DFT-LDA run on hexagonal molybdenum rhenium telluride MoReTe₄ (P-6m2, #187) finished: net magnetization = 0.00 μB per atom
DFT (PBE) run on hexagonal CoCuHg₄ intermetallic (P6₂22, #180) finished: net magnetization = 0.17 μB per atom
DFT-LDA run on MnGaGe (P4/nmm), +0.5% biaxial strain in the (100) plane finished: net magnetization = 0.76 μB per atom [measured: unstrained MnGaGe (P4/nmm): saturation moment per atom = 0.5533 μB (4.2 K, saturation magnetization)]
DFT (PBE) run on trigonal manganese zinc sulfide MnZn₄S₅ (P3m1, #156), +1.5% shear deformation between [0001] and [1-100] finished: net magnetization = 0.50 μB per atom
DFT (PBEsol) run on hexagonal MoReS₂Se₂ (P-6m2, #187) finished: net magnetization = 0.00 μB per atom
DFT (PBE) run on trigonal chromium molybdenum nitride CrMoN₂ (P-3m1, #164) finished: net magnetization = 0.05 μB per atom
DFT (r2SCAN) run on rhombohedral manganese titanium tin oxide MnTi₂SnO₆ (R3, #146) finished: net magnetization = 0.50 μB per atom
DFT (r2SCAN) run on Li4Fe2OF8 (Cc) finished: net magnetization = 0.00 μB per atom